Simulation summary

Compound & Symmetry & Case & Method & Remark & Calculated band gap [eV] & experimental value \\
\hline
RuB & I41md & (100) surface, 8.5 Å film & GGA-PBEsol & - & 0.00 & - \\
Pt2Au & I4/mmm & - & HSE & - & 0.00 & - \\
CoNi₄Cu₅ & C2/m, no. 12 & - & HISS & - & 0.00 & - \\
Zr3CP & Cmcm & (100) surface, 5.2 Å film & GGA-PBEsol & - & 0.00 & - \\
ordered Ga₀.₂₅Al₀.₇₅As₀.₂₅Sb₀.₇₅ & P3m1, no. 156 & (112̄0) surface, 6.4 Å thin film & sX-LDA & - & 0.90 & - \\
Mg₂AgAlSe₄ & I4̄2m, no. 121 & (100) surface, 5.9 Å thin film & HSEsol & - & 2.17 & - \\
ordered CdHgSi₀.₅Ge₀.₅Se₄ & C2, no. 5 & - & DD-RSH-CAM & - & 2.06 & - \\
MnPd₃Al₄ & P4/mmm, no. 123 & (110) surface, 8.4 Å thin film & HSE & - & 0.00 & - \\
V₂CS & R3̄m, no. 166 & (112̄0) surface, 9.1 Å thin film & HSE & - & 0.00 & - \\
Mg₆Ir₂Rh & - & (0001) surface slab, ca. 8 Å thick, in the ordered crystal's own setting & HSE & - & 0.00 & - \\
AgAl₆ & R3̄m, no. 166 & - & HSE & - & 0.00 & - \\
CrSeBr & Pmmn & sheet, 1 layer & DFT-LDA & doubtful: the gap is so narrow that the bands may be crossed or inverted & 0.13 & - \\
Sn₃Pt₂S₁₀ & C2/m, no. 12 & - & HISS & - & 2.45 & - \\
Cs₈AgAuBr₆ & Immm, no. 71 & - & DD-r²SCANH & - & 3.99 & - \\
YAlSi₂ & P3̄m1, no. 164 & - & HSE & - & 0.00 & - \\
ordered Ba₀.₅Sr₀.₅WO₄ & I4̄, no. 82 & - & GW (G0W0 from HSE06) & - & 7.20 & - \\
In₂GaAs₂Sb & I4̄m2, no. 119 & (100) surface, 4.3 Å thin film & GW (G0W0 from r²SCAN) & - & 2.01 & - \\
Ti₅Ru₄Ga & P4/mmm, no. 123 & - & DFT-LDA & - & 0.00 & - \\
ordered Cd₀.₂₅Hg₀.₅Zn₀.₂₅S & P3m1, no. 156 & - & HSEsol & - & 1.03 & - \\
LiSc₂NbN₄ & Fmm2, no. 42 & - & HSE & - & 1.63 & - \\
ordered Cd₀.₂Hg₀.₄Zn₀.₄Se & R3m, no. 160 & (112̄0) surface, 6.3 Å thin film & HSE & - & 2.03 & - \\
theta-Al2Cu & I4/mcm & - & MS1 & - & 0.00 & band gap 0 eV (Al2Cu type, a metal, no gap) \\
ordered Hf₀.₅Zr₀.₅IrNi & Pm, no. 6 & - & AM05 & - & 0.00 & - \\
BaPt₃ & R3̄m, no. 166 & (101̄0) surface, 5.2 Å thin film & HSE12s & - & 0.00 & - \\
AuAsTe & C2/m, no. 12 & - & mTASK & - & 0.00 & - \\
SrIn₂SnO₆ & R3̄, no. 148 & (112̄0) surface, 8.3 Å thin film & HISS+SOC & - & 4.05 & - \\
marcasite-type RuN₂ & - & (100) surface, 8.1 Å thin film & TM & - & 0.00 & - \\
Cu₂SiSeTe₂ & Cmc2₁, no. 36 & - & GGA-PBEsol & - & 0.27 & - \\
MoO₃ & Cc, no. 9 & - & CAM-B3LYP & - & 6.18 & MoO3 (orthorhombic layered, Pnma): band gap 3.0 eV \\
HfSn₃S₄Se₂Te₂ & Cm, no. 8 & - & DFT-LDA & - & 0.00 & - \\
Mg5Bi & R32 & (10-10) surface, 6.4 Å film & HSE03 & - & 0.00 & - \\
ordered In₀.₆₂₅Ga₀.₃₇₅Te₀.₅Se₀.₅ & Cm, no. 8 & ultrathin sheet, 2 layers thick & HSE06+D3(BJ) & - & 1.37 & - \\